MgSnCd2O4 in Pmm2, -1.6% biaxial strain in the (001) plane by DFT (PBE) => atomic volume 16 Å³ per atom
CSi3 in P3m1 by PET-MAD-S 1.6 (machine-learned potential) => atomic volume 15 Å³ per atom
hafnium mononitride in P63mc by MS2 => atomic volume 14 Å³ per atom; vs experimental value: HfN (Fm-3m): volume = 11.53 Å³/atom (diffraction)
w-boron nitride, +1.2% uniaxial strain along [1-100] by GFN1-xTB (tight binding) => atomic volume 6 Å³ per atom; vs experimental value: unstrained BN (F-43m): volume = 5.91 Å³/atom (diffraction)
MgGeN2 in R3m by DFT (PBE) => atomic volume 12 Å³ per atom
Sn3Si in P-4m2, -0.8% uniaxial strain along [110] by MS2 => atomic volume 31 Å³ per atom
Sn2TiZrS8 in C2/m, -2.4% biaxial strain in the (001) plane by r2SCAN meta-GGA => atomic volume 22 Å³ per atom
hexagonal diamond silicon in P63/mmc, +2.4% uniaxial strain along [1-100] by CHGNet 0.3.0 (machine-learned potential) => atomic volume 21 Å³ per atom; vs experimental value: unstrained Si (Fd-3m): volume = 20.02 Å³/atom (diffraction)
rhombohedral aluminium carbide in R-3m, +2% uniaxial strain along [0001] by DFT (PBE) => atomic volume 12 Å³ per atom; vs experimental value: unstrained Al4C3 (R-3m): volume = 11.42 Å³/atom (diffraction)
Mo2W2Nb in Fmm2 by MACE-MPA-0 (machine-learned potential) => atomic volume 16 Å³ per atom
Mo3WTe8 in Imm2, -1.6% biaxial strain in the (010) plane by rVV10 => atomic volume 26 Å³ per atom
Mo2W2SSe7 in P3m1, -1.5% biaxial strain in the (0001) plane by GFN1-xTB (tight binding) => atomic volume 19 Å³ per atom
Al2InPAs2 in I-4m2, at 1 GPa by GFN1-xTB (tight binding) => atomic volume 23 Å³ per atom
NaTaO3 in R-3 by DFT (PBE) => atomic volume 13 Å³ per atom; vs experimental value: NaTaO3 (Pnma): volume = 12.54 Å³/atom (diffraction)
V2Ti2CN in I-4m2 by DFT (PBEsol) => atomic volume 12 Å³ per atom
zirconium(IV) chloride in P2/c, +1.2% biaxial strain in the (010) plane by PBE+D3(BJ) => atomic volume 28 Å³ per atom; vs experimental value: unstrained ZrCl4 (P2/c): volume = 27.82 Å³/atom (diffraction)